Q: What does LDA+U give for CdMg2O3 (P3m1)?
A: The computed Eg (direct) is 0.954 eV.

Q: What does TM give for β-Cu2HgI4 (+3% uniaxial strain along [001], other dimensions held)?
A: The computed Eg (direct) is 0.746 eV.
Experimentally, Cu2HgI4 (I-42m) has a band gap of 1.96 eV (film, optical measurement).

Q: What does HSE06 give for Sc2Se3 (Pnma) (+3% biaxial strain in the (001) plane)?
A: The computed Eg (direct) is 0.951 eV, the E_strain is 15.68 meV/atom and the mean in-plane normal stress in the tension-positive convention is 3.733 GPa.
Experiment gives unstrained Sc2Se3 (Fddd) a band gap of 2.13 eV.

Task: estimate the LAK result for CsYO2 (P6_3/mmc).
Answer: computed Eg (direct) 3.633 eV